DFT results

Compound & Symmetry & Theory & Result & observed \\
\hline
rhombohedral Au4SnSb & R3 & RPBE & density of states within about 0.2 eV of the Fermi level 0.393 states/eV per atom & - \\
4H-stannic sulfide & - & HSE06@PBE & calculated band gap 2.08 eV & band gap = 2.22 eV (4-layer polytype, optical absorption) \\
trigonal BeZnSeTe & P3m1 & WC & hole mass (harmonic mean over directions) 0.290 m_e & - \\
monoclinic CrMn3P4O16 & Pm & PBE+U & formation energy -2.47 eV per atom & - \\